DFT results

CaRhIO6 (P-31c) was studied in HSE06, where its calculated minimum direct energy gap equals 3.69 eV, its calculated SOC-corrected band gap equals 3.42 eV and its calculated E<sub>g</sub>^dir (with SOC) equals 3.66 eV.
Within r²SCAN+rVV10, orthorhombic C<sub>4</sub>H<sub>5</sub>BK<sub>2</sub>O<sub>7</sub> (P2<sub>1</sub>2<sub>1</sub>2<sub>1</sub>) is found to have a calculated minimum direct energy gap of 4.16 eV.
monoclinic SrZnSe<sub>2</sub>O<sub>6</sub> (P2<sub>1</sub>/c) was studied in HSE06, where its calculated minimum direct energy gap equals 5.98 eV and its calculated SOC-corrected band gap equals 5.91 eV.
Within HSE06, Ac2GeI2 (P-3m1) is found to have a calculated minimum direct energy gap of 0.84 eV, a calculated SOC-corrected band gap of 0.75 eV and a calculated E<sub>g</sub>^dir (with SOC) of 0.76 eV.
monoclinic P (phosphorus) (P2/m) was studied in HSE06, where its calculated minimum direct energy gap equals 0.78 eV, its calculated SOC-corrected band gap equals 0.53 eV and its calculated E<sub>g</sub>^dir (with SOC) equals 0.78 eV. Measurements on P (black phosphorus, Cmce) find a band gap of 0.31 eV (single crystal, literature experiment) and a band gap of 0.3 eV (bulk).
Within HSE06, monoclinic IrAsTe (P2<sub>1</sub>/c) is found to have a calculated minimum direct energy gap of 1.26 eV, a calculated SOC-corrected band gap of 0.66 eV and a calculated E<sub>g</sub>^dir (with SOC) of 1.10 eV.
rhombohedral PtCoF<sub>6</sub> (R-3) was studied in r²SCAN+U, where its calculated minimum direct energy gap equals 2.52 eV and its calculated SOC-corrected band gap equals 2.45 eV.
Within HSE06, triclinic KHS<sub>4</sub> (P-1) is found to have a calculated minimum direct energy gap of 2.30 eV and a calculated SOC-corrected band gap of 2.22 eV.
Within r²SCAN+rVV10, monoclinic C<sub>12</sub>H<sub>8</sub>Br<sub>2</sub>N<sub>2</sub>O<sub>2</sub>Ru (Pc) is found to have a calculated minimum direct energy gap of 2.31 eV.
monoclinic PuMg<sub>2</sub>Ca<sub>2</sub>N<sub>4</sub> (C2/m) was studied in HSE06, where its calculated minimum direct energy gap equals 1.61 eV.
Within HSE06, tetragonal SrAl<sub>2</sub>Cl<sub>8</sub> (strontium tetrachloroaluminate) (I4<sub>1</sub>/acd) is found to have a calculated minimum direct energy gap of 7.09 eV and a calculated SOC-corrected band gap of 7.08 eV.
Within HSE06, monoclinic CoNaKCl<sub>4</sub> (P2<sub>1</sub>/m) is found to have a calculated minimum direct energy gap of 4.75 eV.